Calculated properties

FePt2Pd [P4/mmm], on the lattice of FePt2Ni by DFT-r2SCAN => frequency of the lowest Γ-point optical mode (negative values denote imaginary frequencies) 129.5 cm⁻¹
ThNi2Si2 [I4/mmm] by PET-OMat-S (machine-learned potential) => frequency of the lowest Γ-point optical mode (negative values denote imaginary frequencies) 101.8 cm⁻¹
Th₂N₂Te [I4/mmm] by DFT-r2SCAN => frequency of the lowest Γ-point optical mode (negative values denote imaginary frequencies) 60.66 cm⁻¹, ⟨ε_∞⟩ 8.480, long-wavelength refractive index n_∞ averaged over polarisation directions 2.912
Pt2CuAl6 [I4/mmm] by MACE-MPA-0 (machine-learned potential) => frequency of the lowest Γ-point optical mode (negative values denote imaginary frequencies) 82.71 cm⁻¹
ScInO₃ [R3c], external pressure of 9 GPa by DFT-PBEsol => frequency of the lowest Γ-point optical mode (negative values denote imaginary frequencies) 147.7 cm⁻¹, ⟨ε_∞⟩ 4.728, long-wavelength refractive index n_∞ averaged over polarisation directions 2.174, refractive index difference n_e − n_o -0.080
CdZnO2 [P3m1] by r2SCAN+rVV10 => frequency of the lowest Γ-point optical mode (negative values denote imaginary frequencies) 62.01 cm⁻¹
RuAl2 [I4/mmm], +1% uniaxial strain along [100] by DFT-PBEsol => frequency of the lowest Γ-point optical mode (negative values denote imaginary frequencies) 251.0 cm⁻¹
KSrCO₃F [P6̄m2] by DFT-r2SCAN => frequency of the lowest Γ-point optical mode (negative values denote imaginary frequencies) 65.44 cm⁻¹, ⟨ε_∞⟩ 2.249, long-wavelength refractive index n_∞ averaged over polarisation directions 1.500, refractive index difference n_e − n_o -0.108; vs experiment: size of the birefringence = 0.1049 (at 1064 nm, refractive indices measured at five wavelengths)
alpha-Zr [P63/mmc], +3% biaxial strain in the (10-10) plane by EAM (force field) => frequency of the lowest Γ-point optical mode (negative values denote imaginary frequencies) 82.88 cm⁻¹
TaIrO₄ [Cmmm] by CHGNet 0.3.0 (machine-learned potential) => frequency of the lowest Γ-point optical mode (negative values denote imaginary frequencies) 36.77 cm⁻¹
PdNi₇ [P2/m] by MEAM (force field) => frequency of the lowest Γ-point optical mode (negative values denote imaginary frequencies) 98.35 cm⁻¹
wurtzite indium antimonide, uniaxial strain ε = +1.5% along [11̄00] by PET-OMAD-S (machine-learned potential) => frequency of the lowest Γ-point optical mode (negative values denote imaginary frequencies) 31.54 cm⁻¹
Zr₂CN [P4/mmm], (100) plane strained biaxially by +3% by PET-MAD-S 1.6 (machine-learned potential) => frequency of the lowest Γ-point optical mode (negative values denote imaginary frequencies) 178.5 cm⁻¹
ordered Ba₀.₅Sr₀.₅Al₄ [Cmmm], under uniaxial strain of +1.6% in the [100] direction, other dimensions fixed by SevenNet-0 (machine-learned potential) => frequency of the lowest Γ-point optical mode (negative values denote imaginary frequencies) 35.38 cm⁻¹
ScCuTe₂ [P3m1], uniaxial strain ε = +1% along [112̄0] by DFT-PBE => frequency of the lowest Γ-point optical mode (negative values denote imaginary frequencies) 65.43 cm⁻¹
Au4V2O7 [P-3m1] by PET-MAD-S 1.6 (machine-learned potential) => frequency of the lowest Γ-point optical mode (negative values denote imaginary frequencies) -238.1 cm⁻¹
Y₂PF₃ [Cmmm], external pressure of 6 GPa by PET-MAD-S 1.6 (machine-learned potential) => frequency of the lowest Γ-point optical mode (negative values denote imaginary frequencies) -87.55 cm⁻¹
TiTa [Cmmm], on the lattice of TiW by DFT (LDA) => frequency of the lowest Γ-point optical mode (negative values denote imaginary frequencies) 42.58 cm⁻¹
PbCaTi₂O₆ [I4̄2m] by MACE-MPA-0 (machine-learned potential) => frequency of the lowest Γ-point optical mode (negative values denote imaginary frequencies) -132.8 cm⁻¹
CaHgOS [P63mc], +0.8% biaxial strain in the (0001) plane by DFT-r2SCAN => frequency of the lowest Γ-point optical mode (negative values denote imaginary frequencies) 12.49 cm⁻¹
ScBN2 [R3m], on the lattice of GaBN2 by DFT-PBEsol => frequency of the lowest Γ-point optical mode (negative values denote imaginary frequencies) 141.3 cm⁻¹, ⟨ε_∞⟩ 7.949, long-wavelength refractive index n_∞ averaged over polarisation directions 2.819, refractive index difference n_e − n_o -0.029
GaAl₂P₂As [Imm2] by DFT-PBEsol => frequency of the lowest Γ-point optical mode (negative values denote imaginary frequencies) 97.16 cm⁻¹
WC-type niobium nitride, (0001) plane strained biaxially by -0.8% by MACE-MPA-0 (machine-learned potential) => frequency of the lowest Γ-point optical mode (negative values denote imaginary frequencies) 529.6 cm⁻¹
CdI2-type tin diselenide, +1.5% [11̄00]/[112̄0] shear strain by PBE+D3(BJ) => frequency of the lowest Γ-point optical mode (negative values denote imaginary frequencies) 122.7 cm⁻¹
Mg₂ZnO₃ [I4/mmm], uniaxial strain ε = +1.6% along [100] by DFT-PBEsol => frequency of the lowest Γ-point optical mode (negative values denote imaginary frequencies) 153.7 cm⁻¹
GeBi₃SbTe₇ [P3m1] by rVV10 => frequency of the lowest Γ-point optical mode (negative values denote imaginary frequencies) 12.99 cm⁻¹
TiSiO4 [Cmmm] by DFT-PBE => frequency of the lowest Γ-point optical mode (negative values denote imaginary frequencies) 25.86 cm⁻¹
Ba₂NbPbO₆ [P4/mmm] by MACE-MPA-0 (machine-learned potential) => frequency of the lowest Γ-point optical mode (negative values denote imaginary frequencies) -237.7 cm⁻¹
TiRuIrAl [P4mm], uniaxial strain ε = -1% along [110] by DFT-PBEsol => frequency of the lowest Γ-point optical mode (negative values denote imaginary frequencies) 142.3 cm⁻¹
BiGaO₃ [P6₃/mmc] by vdW-DF2 => frequency of the lowest Γ-point optical mode (negative values denote imaginary frequencies) 50.94 cm⁻¹
ordered W₀.₅Mo₀.₅SeTe [P3m1], under uniaxial strain of -2.4% in the [11̄00] direction, other dimensions fixed by PBE+D3(BJ) => frequency of the lowest Γ-point optical mode (negative values denote imaginary frequencies) 30.27 cm⁻¹
ordered Mg₀.₂₅Zn₀.₇₅O [I4̄2m], (001) plane strained biaxially by -1.5% by DFT-PBE => frequency of the lowest Γ-point optical mode (negative values denote imaginary frequencies) 130.9 cm⁻¹